First-principles data

At the PBE+U level, thortveitite-type dimanganese diphosphate shows a unit cell dimension a of 6.714 angstrom, a lattice constant b of 8.696 angstrom, a lattice parameter c of 4.608 angstrom and an interaxial angle β in the conventional cell of 102.7 deg. In the lab, Mn2P2O7 (C2/m) shows a = 6.62, b = 8.578, c = 4.538 Å (powder, 296 K, X-ray diffraction, on the paper's own axes). At the LDA level, ordered ZnS0.8Se0.2 in I-4m2, #119 ((001)-plane biaxial strain: +2.4%) shows a reciprocal of the direction-averaged inverse hole effective mass of 0.317 m₀.